PbF2 (space group Fm-3m, No. 225)
functional: GGA-PBE
V/N: 18.0 Å³ per atom
observed: volume 18.02 Å³/atom (diffraction)

CsCl-type CdAg
functional: PET-OMAD-S (machine-learned potential)
V/N: 18.1 Å³ per atom
observed: volume 18.46 Å³/atom (diffraction)

zinc-blende AlP (space group F-43m, No. 216), +0.8% [001] uniaxial strain
functional: GFN1-xTB (tight binding)
V/N: 21.6 Å³ per atom

delafossite LaCuO2, at a pressure of 4 GPa
functional: PBE+U
V/N: 18.0 Å³ per atom
observed: LaCuO2 (R-3m) at ambient pressure: volume 18.10 Å³/atom (diffraction)

B3 AlSb, +3% [110] uniaxial strain
functional: revPBE+D3
V/N: 30.1 Å³ per atom
observed: unstrained AlSb (F-43m): volume 28.86 Å³/atom (diffraction)

vacancy-ordered double perovskite Rb2SnBr6 (space group Fm-3m)
functional: r2SCAN+rVV10
V/N: 33.0 Å³ per atom

L12 Pd3Sn (space group Pm-3m, No. 221)
functional: GGA-PBE
V/N: 16.5 Å³ per atom
observed: volume 15.71 Å³/atom (diffraction)

SiO2 (space group Cc, No. 9), at a pressure of 9 GPa
functional: non-SCC DFTB (tight binding)
V/N: 11.0 Å³ per atom
observed: SiO2 (Cc) at ambient pressure: volume 14.74 Å³/atom (diffraction)

body-centered cubic Nb, -1% [110] uniaxial strain
functional: GFN1-xTB (tight binding)
V/N: 19.0 Å³ per atom
observed: unstrained Nb (Im-3m): volume 18.56 Å³/atom (diffraction)

AlCu3 (space group P-6m2)
functional: PET-OMat-S (machine-learned potential)
V/N: 12.7 Å³ per atom

TaW2 (space group Fmmm)
functional: PET-OMAD-S (machine-learned potential)
V/N: 16.3 Å³ per atom

zinc-blende InP (space group F-43m, No. 216), (001)-plane biaxial strain: -0.75%
functional: RPBE
V/N: 26.9 Å³ per atom
observed: unstrained InP (F-43m): volume 25.03 Å³/atom (diffraction)

rutile SnO2 (space group P4_2/mnm, No. 136)
functional: GGA-PBEsol
V/N: 12.2 Å³ per atom
observed: volume 11.92 Å³/atom (diffraction)

Ba2SeS (space group P4/mmm, No. 123)
functional: LDA
V/N: 32.6 Å³ per atom

KSe3Br (space group R3m)
functional: GGA-PBEsol
V/N: 32.9 Å³ per atom

TiCuAl (space group P3m1, No. 156)
functional: EAM (force field)
V/N: 15.7 Å³ per atom